DFT results

We ran SevenNet-0 (machine-learned potential) on Al2GeSe (I-42d) and found that its lowest optical phonon frequency at Γ (imaginary shown as negative) is 76.95 cm-1.

When Sr3Al2O6 (I4/mmm) is calculated with MACE-MPA-0 (machine-learned potential), the bulk elastic modulus is 120 GPa.

We ran GGA-PBEsol on BaSr5SSe3Te2 (Cm) (-2.4% uniaxial strain along [100], other dimensions held) and found that its lowest optical phonon frequency at Γ (imaginary shown as negative) is 47.03 cm-1.

When Ru2C (Pnnm) is calculated with GGA-PBEsol, the lowest optical phonon frequency at Γ (imaginary shown as negative) is 109.9 cm-1.

We ran rMS-RPBEl on BaCdOSe (P63mc) and found that its computed electronic band gap is 1.9 eV.

We ran HISS on BaGeO3 (R-3) (biaxially strained by +0.5% in the (11-20) plane) and found that its computed electronic band gap is 6.0 eV.

We ran r²SCAN on CaAuLi (Imm2) (at 6 gigapascals) and found that its average DOS within approximately ±0.2 eV of the Fermi level is 0.442 states/eV per atom.

When Lu2AsBi (R-3m) is calculated with MS-PBEl, the volume per atom is 26 Å^3/atom.

When V2MoRu (Fm-3m) is calculated with PET-OMat-S (machine-learned potential), the formation enthalpy is -0.2 eV atom⁻¹.

When LiCu2Si (Fm-3m) is calculated with LDA, the average DOS within approximately ±0.2 eV of the Fermi level is 0.213 states/eV per atom and the average Fermi velocity is 10.95 10⁵ m/s.

When Cu2CdSiS4 (Pmn21) is calculated with SOGGA11, the formation enthalpy is -0.4 eV atom⁻¹.

We ran GGA-PBEsol on CuGaCl4 (I-4) (+1% biaxial strain in the (001) plane) and found that its volume per atom is 25 Å^3/atom. As measured, unstrained CuGaCl4 (P-42c) has a volume of 24.90 Å³/atom (288 K, diffraction).